Calculated properties

Ni1 O1 (R-3m, no. 166) by rev-vdW-DF2 (remark: open d shells are described poorly without a U; on a k-mesh that can miss the band edges) -> calculated band gap 0.85 eV [measured: band gap = 4.0 eV (powder, O K-edge x-ray emission and absorption)]
N on O's site in amorphous Ga2O3, at an O site originally bonded to Ga at 1.86 Å, Ga at 1.90 Å, Ga at 1.92 Å by DD-PBE0 (remark: a learned potential made the glass; not checked against measurements, and a related check on crystals missed; a single hole may be bound too weakly; one site in one model) -> transition level below conduction band (+1/0) 1.89 eV, transition level below conduction band (0/-1) 2.05 eV, transition level above valence band (+1/0) 2.68 eV, transition level above valence band (0/-1) 2.52 eV